Calculated properties

Formula; Symmetry; Case; Theory; Remark; Result; lab value
CaAl₂TiO₆; R3̄; -; HSE06; doubtful; hole effective mass (harmonic mean over directions) 1.008 m₀; -
ScY₂AlN₄; I4̄; -; PBEsol; -; formation energy from the elements -1.49 eV per atom; -
Ta3Fe3Ni3Al2Ga; Imm2; -; HISS; -; total magnetic moment per atom 0.50 μB/atom; -
Au₂Ni₂SnSb; I4mm; -; PBEsol+DMFT; -; "largest paramagnetic-state d-shell local moment at long times 0.122 μ_B; largest equal-time local magnetic moment of any d shell 0.965 μ_B; mass enhancement factor 1.355"; -
BaFeO₃; Pm3̄m; biaxially strained by -1.5% in the (001) plane; PBEsol; -; min. optical phonon freq. at Γ (imag. as negative) 154.8 1/cm; -
SrYPt₂Ga₂; P3̄m1; -; LDA (VWN); -; near-Fermi-level density of states (DOS, window half-width ≈ 0.2 eV) 0.560 states/eV per atom; -
Ti2ZrNi; P4/mmm; -; HISS; -; volume 16.5 Å3/atom; -
TaCrSiC₃; P3m1; -; r²SCAN; without LO-TO splitting; highest phonon wavenumber at q = 0 (without LO–TO splitting) 732 1/cm; -
Y₂Al₂Se; R3̄m; -; TM; -; formation energy from the elements -1.02 eV per atom; -
BaPtSi₃; I4mm; -; r²SCAN; -; computed band gap 0.00 eV; band gap 0 eV (a metal, no gap)
InGa2P3; I-4m2; -1.2% biaxial strain in the (001) plane; r²SCAN; -; "min. optical phonon freq. at Γ (imag. as negative) 75.82 1/cm; directionally averaged lattice thermal conductivity κ_L at 300 K 52.18 W/m-K; phonon thermal conductivity perpendicular to the c-axis at 300 K 59.02 W/m-K; average lattice thermal conductivity of the isotopically pure crystal at 300 K 54.73 W/m-K"; -
ordered MgSe₀.₅Te₀.₅; R3̄m; under 4 GPa pressure; r²SCAN; doubtful; "directionally averaged lattice thermal conductivity κ_L at 300 K 4.931 W/m-K; phonon thermal conductivity perpendicular to the c-axis at 300 K 4.767 W/m-K; c-axis component of the lattice thermal conductivity tensor at 300 K 5.260 W/m-K; average lattice thermal conductivity of the isotopically pure crystal at 300 K 5.045 W/m-K"; -
ScGa₃Se₄Te₂; C2; -; HSE12s; doubtful: it includes the strain energy of another functional's geometry; energy relative to the composition-weighted average of Sc₂Se₂Te and Ga₂Se₂Te in their Immm forms 56.00 meV atom⁻¹; -
CoNiCuAl3; Amm2; -; PBEsol; -; "near-Fermi-level density of states (DOS, window half-width ≈ 0.2 eV) 0.482 states/eV per atom; polycrystalline shear modulus in the Voigt-Reuss-Hill approximation 64.45 GPa; VRH-averaged elastic modulus E 168.9 GPa; directionally averaged bare plasma frequency 5.099 eV; ρ_0λ averaged over transport directions 10.45 10⁻¹⁶ Ω m²; Hill-averaged Poisson ratio 0.310"; -
TiN; P6₃/mmc; -; PBEsol; -; volume 9.6 Å3/atom; TiN (Fm-3m): volume 9.51 Å³/atom (diffraction)
MoPt2-type VPt₂; -; -2.25% biaxial strain parallel to (010), zero out-of-plane strain; MEAM (force field); without LO-TO splitting; highest phonon wavenumber at q = 0 (without LO–TO splitting) 243 1/cm; -
CaCuO₂; Cmmm; -; PBEsol+DMFT; -; computed band gap 0.00 eV; CaCuO2 (P4/mmm): band gap 1.5 eV
MgCuInSn; P3m1; -; r²SCAN; -; "theoretical density 6.073 g cm⁻³; nearest-neighbor distance averaged over all atoms 2.645 Å; a-axis length 4.412 Å; unit-cell parameter c 5.213 Å; mean Cu-site bond distance (CN = 8) 2.674 Å"; -
NbCoSi; P6̄2m; -; PBEsol; -; "second-order elastic constant C44 152.7 GPa; Hill-averaged Poisson ratio 0.279; polycrystalline longitudinal sound velocity 7.186 km s⁻¹; transverse elastic wave velocity in the polycrystal 3.981 km s⁻¹; θ_D^el 560.0 K"; -
InGa3AlP5; Imm2; -; r²SCAN; -; computed E_g (direct) 1.702 eV; -
Ag₂GeS₃; Cc; -; PET-OMAD-S (machine-learned potential); -; incompressibility 60 GPa; -
Cd₃Hg₂Zn₂Te₇; R3m; -; Stillinger-Weber (force field); -; volume 32.1 Å3/atom; -
calcium titanate-type MgAl₂O₄; -; uniaxial strain ∥ [001]: +0.5%; PBEsol; -; "strain energy 0.233 meV atom⁻¹; σ_uniaxial (tensile > 0) 1.732 GPa"; -
SrCaO2; I41/amd; -1.5% uniaxial strain along [110]; r²SCAN; -; ε_s 19.0; -